SevenNet-0 (machine-learned potential) predicts that karelianite (vanadium(III) oxide) (+1.6% [0001] uniaxial strain) (remark: without LO-TO splitting) has a highest-frequency Γ mode without LO–TO splitting of 605 cm-1.
PET-MAD-S 1.6 (machine-learned potential) gives ordered PbCdS0.5Se1.5 [#6] a formation enthalpy of -0.68 eV/atom.
DFT (PBEsol) gives ZrAsP [#129] a formation enthalpy of -1.00 eV/atom.
DFT (r2SCAN) gives YRhIn2 [#63] ((100) in-plane biaxial strain of +1.6%, no out-of-plane cell relaxation) (remark: without LO-TO splitting) a highest-frequency Γ mode without LO–TO splitting of 169 cm-1.
BLYP predicts that ordered Mg0.8Zn0.2S0.4Se0.6 [#44] ((001) in-plane biaxial strain of +1.5%, no out-of-plane cell relaxation) has a computed bandgap energy of 2.52 eV.
DFT (PBEsol) gives NbRh [P2/m] a mean atomic volume of 15.4 Å³/atom. As measured, NbRh (P4/mmm) has a volume of 15.38 Å³/atom (diffraction).
WC gives TaWRu3Co3 [#99] a mean density of states in a window of roughly ±0.2 eV centred on EF of 0.888 states/eV per atom.
DFT (r2SCAN) gives HfSn2SiO8 [I-4m2] a mean atomic volume of 11.9 Å³/atom.